Computed values

At the mTASK level, cubic magnesium peroxide shows a computed largest energy gap near the Fermi level of 6.006 eV and a computed E_gap (HOMO-LUMO) of 6.006 eV. Experimentally, MgO2 (Pa-3) has an optical gap of 4.41 eV (nanostructure, UV-Vis absorption).
At the v2-sregTM level, orthorhombic Mg5In6Al (Immm) shows a near-Fermi-level density of states (DOS, window half-width ≈ 0.4 eV) of 0.408 states/eV per atom.
At the PET-OMat-S (machine-learned potential) level, a (100)-oriented tetragonal Sc2RuZn4 surface (P4/nmm) (6.7 Å thick layer) shows a specific surface energy of 1.3 J/m2.
According to DFT-r2SCAN, a N substitutional on O (next to 4 Gd) in gadolinium zirconate pyrochlore (1 of 28 replaced) has a computed largest energy gap near the Fermi level of 3.113 eV and a computed E_gap (HOMO-LUMO) of 0.000 eV.
According to DFT-HSE06, RuRh2NiAl4 (P4mm) has a near-Fermi-level density of states (DOS, window half-width ≈ 0.2 eV) of 0.166 states/eV per atom.
At the Stillinger-Weber (force field) level, a (100)-oriented monoclinic Zn6S5Te surface (C2) (5.8 Å thick layer) shows a specific surface energy of 1.1 J/m2.
At the HSE12s level, monoclinic CuSnSbSe3 (P2_1/m) shows a computed electronic band gap of 0.7 eV.
According to DFT (LDA), orthorhombic Ir2CuPd (F222) has an average volume per atom of 13 Å^3/atom.
At the SG4 level, Ti substituting for Nb in MgNbPd6 (P4/mmm) (1 in 4) shows a near-Fermi-level density of states (DOS, window half-width ≈ 0.4 eV) of 0.624 states/eV per atom.
At the r²SCAN+rVV10 level, rhombohedral carbon (R-3m) shows a cell parameter a of 2.455 angstrom and a c-axis lattice parameter of 20.45 angstrom.
At the HISS level, a (11-20)-oriented trigonal Co2PtTe6 surface (P-31m) (13.4 Å thick layer) shows a near-Fermi-level density of states (DOS, window half-width ≈ 0.2 eV) of 0.537 states/eV per atom.
At the DFT-HSE06 level, monoclinic ordered Hf1.5Zr6.5WP9 (C2) (two solute atoms near each other) shows a near-Fermi-level density of states (DOS, window half-width ≈ 0.4 eV) of 0.420 states/eV per atom.
At the DFT-HSE06 level, tetragonal WRhNi2 (P4/mmm) shows a near-Fermi-level density of states (DOS, window half-width ≈ 0.4 eV) of 0.791 states/eV per atom.
According to rVV10, a 2D slab of monoclinic WSTe (Pm) (number of layers: 1) has an electron affinity (EA) of 3.9 eV.
At the r²SCAN-L level, a Se substitutional on P (next to 6 Ti) in trigonal ordered Hf0.25Ti0.75As0.5P0.5 (P3m1) (1 of 8 replaced) (remark: doubtful: it includes the strain energy of another functional's geometry) shows an energy of substitution of 0.5 eV.
According to GAM, the (10-11) surface of Sc6TaO12 (R-3) (11.8 Å film) has a near-Fermi-level density of states (DOS, window half-width ≈ 0.2 eV) of 0.499 states/eV per atom.